| compound | space group | case | theory | result | expt. |
|---|---|---|---|---|---|
| AuNiCaSi2 | I-4m2 | - | PET-OMat-S (machine-learned potential) | lowest optical phonon at the zone centre (negative if imaginary) 91.92 cm⁻¹ | - |
| SnPt2SiS2 | P21 | - | LDA | calculated band gap 0.6 eV | - |
| lead hafnate (PbHfO3) | R3m | -2.25% isotropic strain within the (0001) plane | LDA | volume 13 Å³ per atom | unstrained PbHfO3 (Pbam): volume 14.10 Å³/atom (100 K, diffraction) |
| BeTe | F-43m | -1.2% biaxial strain in the (110) plane | PBEsol on HSE06 bands+SOC | electron mobility at 300 K (mean over directions) 465.8 cm²/(V s); electron mobility at 300 K (in the strained plane, on average) 330.9 cm²/(V s); electron mobility at 300 K (normal to the strained plane) 735.6 cm²/(V s); hole mobility at 300 K (mean over directions) 821.8 cm²/(V s); hole mobility at 300 K (in the strained plane, on average) 1002 cm²/(V s); hole mobility at 300 K (normal to the strained plane) 461.5 cm²/(V s) | unstrained BeTe (zincblende, F-43m): hole mobility 20 cm²/(V s) (298 K) |